DFT results

According to r2SCAN, Te3SeO8 (space group C2) has a volume of 15 Å³ per atom. When Te3SeO8 (P-1) is measured, the volume is 14.64 Å³/atom (diffraction).

At the SevenNet-0 (machine-learned potential) level, Cr3C2 (space group Cmcm) shows a volume of 9 Å³ per atom. As measured, Cr3C2 (Pnma) has a volume of 9.02 Å³/atom (diffraction).

At the PBEsol level, pseudobrookite-type Ga2TiO5 shows a volume of 11 Å³ per atom.

According to r2SCAN, BaMnWO6 (space group P312, no. 149) has a volume of 14 Å³ per atom.